First-principles data

Q: What does PBEsol give for a sheet of NbMo4SSe9?
A: The density of states N(E) averaged over approximately EF ± 0.4 eV is 0.482 states/eV per atom.

Q: What does HISS give for the (110) face of tetragonal MoO₂ (9.8 Å film)?
A: The net magnetic moment μ is 0.67 μB per atom.

Task: estimate the r²SCAN+SOC result for IrPdTi₆ (space group Pm3̄, cubic).
Answer: density of states N(E) averaged over approximately EF ± 0.4 eV 1.271 states/eV per atom

Task: estimate the PBEsol result for a neutral Sn vacancy (V_{Sn}) in SiSn₂Sr₆ (space group P31m, trigonal) (27-atom cell) (remark: doubtful).
Answer: total spin moment ms of the cell 0.243 μ_B and largest single-site spin moment (m_max) 0.007 μ_B

Q: What does MS1 give for Mo substituting for W (next to 12 V and 2 W) in V13W3 (space group Amm2) (1 in 6) (remark: doubtful: it includes the strain energy of another functional's geometry)?
A: The substitutional energy is -0.07 eV.

Q: What does LDA give for the (112̄0) face of 1T-PdSe₂ (5.6 Å film) (remark: doubtful: it includes the strain energy of another functional's geometry)?
A: The surface energy is 0.90 J/m2.

Task: estimate the PBEsol result for a (100) film of Mg4PdAl (about 10 Å thick).
Answer: WF 3.59 eV

Task: estimate the DD-RSH-CAM result for C substituting for N in GaAl3N4 (space group I-42m) (1 in 20) (remark: doubtful).
Answer: computed largest eigenvalue gap in the neighborhood of the Fermi level 2.456 eV
Experiment gives Al0.75Ga0.25N (alloy, wurtzite, P63mc) a band gap of 5.25 eV (film, 300 K, deep-UV photoluminescence).

Task: estimate the HSE12s result for the (100) face of FrNa₂P (space group Pmmn, orthorhombic) (5.0 Å film).
Answer: conduction band minimum below the vacuum level 1.85 eV

Task: estimate the PBEsol result for Se replacing Te (Se_{Te}) (site 2 of 2) in In₄SbTe₃ (space group I4/mmm, tetragonal) (1 in 12).
Answer: substitutional energy -0.30 eV

Task: estimate the HSE06 result for Cd3Hg3S2Te4 (space group Pm).
Answer: computed largest eigenvalue gap in the neighborhood of the Fermi level 0.246 eV and computed gap between the highest occupied and lowest unoccupied levels 0.246 eV

Task: estimate the HSE06 result for the (100) surface of Au3In4Sn2 (space group I-4m2) (9.3 Å film).
Answer: WF 4.34 eV

Task: estimate the r2SCAN result for the (010) face of GeIrY (space group Pnma, orthorhombic) (8.5 Å film).
Answer: mean NN distance 2.580 Å, film thickness measured between the outermost atomic centers 6.827 Å and shortest interatomic contact 2.402 Å

Q: What does HSE12 give for a two-dimensional crystal of ordered MoSe₀.₅Te₁.₅ (space group C2/m, monoclinic) (1 layer) (remark: doubtful)?
A: The valence band maximum below the vacuum level is 5.25 eV.

Task: estimate the HSE12s result for the (100) surface of Zr6PdIn (space group I4/mmm) (6.6 Å film) (remark: doubtful: it includes the strain energy of another functional's geometry).
Answer: surface energy 1.65 J/m2

Task: estimate the r²SCAN+D3(BJ) result for tetragonal BiClO (space group P4/nmm, tetragonal).
Answer: a-axis length 3.891 Å, c-axis length 7.369 Å, ρ 7.754 g/cm³, mean NN distance 2.563 Å and mean interlayer spacing ⟨d⟩ 7.369 Å
As measured, it has a = 3.89, c = 7.37 Å (bismoclite) and a density of 7.72 g/cm³ (bismoclite).

Task: estimate the HSE06 result for a neutral N vacancy (V_{N}) (next to 2 Mo and 4 Zr) in C₂MoN₂Zr₃ (space group P1, triclinic) (32-atom cell).
Answer: density of states N(E) averaged over approximately EF ± 0.4 eV 0.289 states/eV per atom

Q: What does r2SCAN give for Zn replacing In (Zn_{In}) in Cu₃In₂PdZr₂ (space group P4̄m2, tetragonal) (1 in 8)?
A: The a-axis length is 4.528 Å, the c-axis length is 6.442 Å, the mean dopant–neighbour distance over the 14 closest atoms is 2.904 Å and the relative change in volume per atom is -1.188 %.

Q: What does optB88-vdW give for a neutral Te vacancy (V_{Te}) (site 2 of 2) in AsTe₃Y₄ (space group Cmmm, orthorhombic) (32-atom cell)?
A: The density of states N(E) averaged over approximately EF ± 0.4 eV is 0.518 states/eV per atom.

Task: estimate the PBEsol+DMFT result for the (111) face of Al₂CTi₆ (space group Fm3̄m, cubic) (9.4 Å film).
Answer: largest lasting magnetic moment of any d shell in the paramagnetic regime 0.350 μ_B, max. d-shell μ_inst 1.646 μ_B and m*/m_band 1.263

Q: What does PBEsol give for a (110) thin film of Mg₂MnS₆Sc₂ (about 10 Å thick (on the ordered crystal's own axes), with Se for the outermost S)?
A: The mean NN distance is 2.460 Å, the vertical distance between the top and bottom atoms is 10.31 Å and the nearest-neighbor distance between a substituted site and the rest of the film is 2.543 Å.

Q: What does PBEsol give for I₈Li₄PbSn (space group P1̄, triclinic)?
A: The effective mass of electrons is 0.28 m_0.

Task: estimate the r2SCAN result for the (101̄0) face of Co₂Ga₄IrNi (space group R3̄m, rhombohedral) (5.9 Å film).
Answer: mean NN distance 2.441 Å, film thickness measured between the outermost atomic centers 4.972 Å and shortest interatomic contact 2.305 Å

Task: estimate the PBEsol result for Ag₃Ba₄LiPd₄Zn₄ (space group R3m, rhombohedral).
Answer: cell volume per atom 23.8 A^3/atom

Task: estimate the HSE06 result for the (001) surface of HfGe (space group Fm-3m) (16.1 Å film).
Answer: density of states N(E) averaged over approximately EF ± 0.2 eV 0.167 states/eV per atom

Q: What does HSE06 give for a neutral Ti vacancy (V_{Ti}) (site 2 of 4) in NbTi₉Zn₂ (space group P4/mmm, tetragonal) (24-atom cell) (remark: doubtful: the average over energy may be far from the value at the Fermi level itself, and can even change the other way)?
A: The density of states N(E) averaged over approximately EF ± 0.4 eV is 0.938 states/eV per atom.

Task: estimate the HSE06 result for ordered Mg₀.₂₅Hg₀.₂₅Zn₀.₅Te₀.₂₅Se₀.₇₅ (space group Cm, monoclinic).
Answer: computed bandgap energy 1.74 eV

Q: What does mBEEF give for CGaOY (space group C2/m, monoclinic)?
A: The computed bandgap energy is 1.23 eV.

Task: estimate the r2SCAN result for ordered In₀.₇₅Al₀.₂₅Sb₀.₂₅P₀.₅As₀.₂₅ (space group Ima2, orthorhombic).
Answer: cell volume per atom 27.1 A^3/atom

Task: estimate the PBEsol+SOC result for I substituting for Se in CeSeH (space group P63/mmc) (1 in 8).
Answer: total spin moment ms of the cell 8.207 μ_B, largest single-site spin moment (m_max) 0.902 μ_B and largest single-atom μ_orb (magnitude) 0.822 μ_B

Task: estimate the optPBE-vdW result for neutral Ge on the Sn site (Ge_{Sn}) (next to 3 Ge and 1 Sn) in Ge₂Si₂Sn₃ (space group P1, triclinic) (28-atom cell).
Answer: computed gap between the highest occupied and lowest unoccupied levels 0.000 eV

Q: What does PET-MAD-S 1.6 (machine-learned potential) give for ordered GaP₀.₂Sb₀.₈ (space group Imm2, orthorhombic)?
A: The lowest ω_opt(Γ) (< 0 if imaginary) is 52.69 cm⁻¹.